With HISS, we obtain for near-interface trivalent silicon (two Si back bonds, one O back bond), Al<sub>2</sub>O<sub>3</sub> on Si(001) (0.6 Å into the Si from interface 1, the upper (001) face of Si against Al2O3, total charge 0, reaction: Si• + H2O → Si-OH + H) (remark: one path at one site in one model; the released atom ends up bonded, not free; an end point may not be fully relaxed; the path dips below its start; not checked against measurements) a reaction energy ΔE<sub>r</sub> (E<sub>FS</sub> − E<sub>IS</sub>) of -0.54 eV.

With ωB97M-V//r2SCAN+rVV10, we obtain for the reaction O-H* + O-SiCl3* → (O)2SiCl2* + HCl (later ligand exchange; following O-H* + SiCl4 → O-SiCl3* + HCl; the grafted Si is bonded to one O of the surface) on amorphous InGaZnO4 with 6.9 OH per nm² (1.16 nm² cell) (remark: not checked against measurements; may be largely strain; one patch of a glass that a learned potential made) a reaction energy ΔE<sub>r</sub> to the isolated products of 0.14 eV, a pre-desorption reaction energy (to adsorbed products) of -0.26 eV and a desorption energy of the gaseous product of 0.40 eV.

Calculations on the (010) 180° DW in polar Pca21-phase HfO<sub>2</sub> (tetragonal motif and polar-layer registry both preserved, strains ε<sub>aa</sub> = 0% and ε<sub>bb</sub> = -3% transverse to the polarization) with HSE06 on r2SCAN+rVV10 geometries (remark: not checked against measurements) yield a DW energy of 447.6 mJ/m² and an E<sub>m</sub> of the whole wall for one step, with O retained in its cation tetrahedron of 87.9 mJ/m².

Calculations on anion dissociation (CrOBr<sub>3</sub>⁻ → CrOBr<sub>2</sub>⁻ + Br, gas phase) with ωB97M-V//ωB97X-D3(BJ) (remark: not checked against measurements; unsure, as CCSD(T) disagrees) yield a D(0 K) of 2.81 eV.

Calculations on the Br⁺ + Ba + 2e⁻ channel in the electron ionization of gas-phase BaBr with r2SCAN-D4//ωB97X-D3(BJ) (remark: not checked against measurements) yield a thermodynamic threshold (T = 0 K) of 16.27 eV.

With rev-vdW-DF2//r2SCAN+rVV10, we obtain for an inhibitor layer of 3-hexyne (bound by hexyne → C6H9* + H*) on bare C54-TiSi2(001) (1.57 nm² cell) (remark: r2SCAN+rVV10 missed its lab check on layers' densities and losses; the slab has a lower form) a mean reaction energy of the molecules added between 0 and 0.6 per nm² of -2.52 eV, a mean reaction energy of the molecules added between 0.6 and 1.3 per nm² of -2.24 eV, a mean reaction energy of the molecules added between 1.3 and 1.9 per nm² of -2.05 eV, a mean reaction energy of the molecules added between 1.9 and 2.6 per nm² of -2.20 eV and a mean reaction energy of the molecules added between 2.6 and 3.2 per nm² of -0.11 eV.

With RPBE on rescaled rev-vdW-DF2 geometries, we obtain for a single arsenic solute atom on a substitutional site 1.8 Å below the (100) surface of iridium (remark: the same calculation in rev-vdW-DF2 missed its lab check on pure metals; the real surface reconstructs, unlike this one; metastable, as a structure with a displaced host atom lies lower) a ΔE for host + AsH<sub>3</sub>(g) → host with As in place of one Ir + 3/2 H<sub>2</sub>(g) + Ir(s) of 1.00 eV and a seg. energy (ref. like site at depth 3.8 Å, negative favors this site) of -0.18 eV.

With PBEsol + Boltzmann transport, we obtain for Al-terminated D022 Al3Nb(001) with a flat, clean surface (primitive in-plane cell) (remark: the same calculation in r2SCAN missed its lab check on pure metals) a diffuse scattering fraction 1 - p (0 for specular scattering) of 0.020, an excess resistivity × film thickness per surface, thick-film limit of 2.19 μΩ cm nm, a diffuse scattering fraction 1 - p before relaxation (0 for specular scattering) of 0.020 and a Δρ·d per surface, thick-film limit, p = 0 of 109.24 μΩ cm nm.

Calculations on the coincidence interface of B20 CoSi(001) with Ta-terminated WC-type TaN(0001) (8:21 surface unit cells, twist angle 0°, in-plane strain in TaN of -0.5% and -1.5%) with r2SCAN+rVV10 (remark: not checked against measurements; an idealized interface; the interface was relaxed in a higher electronic state; its electronic or magnetic state is unsure) yield a cleavage energy within the CoSi, with the interfacial CoSi layer remaining attached of 3.64 J m⁻².

Calculations on the reaction TaBr5(g) + 7 SiH2Cl2(g) → TaSi2(s) + 5/2 SiHCl3(g) + 5/2 SiH2Br2(g) + 13/2 HCl(g) with RPBE//rev-vdW-DF2 (remark: this method missed its lab check, putting depositions too far uphill) yield a reaction energy without zero-point or thermal corrections of 3.52 eV, a free energy of reaction, ΔG<sub>r</sub>, at 200 °C and a partial pressure of 1 bar for each gas of 1.46 eV, a free energy of reaction, ΔG<sub>r</sub>, at 300 °C and a partial pressure of 1 bar for each gas of 1.07 eV and a free energy of reaction, ΔG<sub>r</sub>, at 400 °C and a partial pressure of 1 bar for each gas of 0.66 eV.

With rev-vdW-DF2, we obtain for Ru2B3 in P63/mmc a volume per atom of 9 Å^3/atom. In experiments on it, the volume is 9.36 Å³/atom (diffraction).

Calculations on the gas-phase reaction Co(thd)2 → Co(thd) + thd (thd: 2,2,6,6-tetramethyl-3,5-heptanedionato) with PBE0-D3(BJ) (remark: not checked against measurements) yield a BDE_298 of 456.0 kJ mol⁻¹ and a reaction entropy ΔS<sub>r</sub> (298 K, 1 bar) of 230 J/(mol K).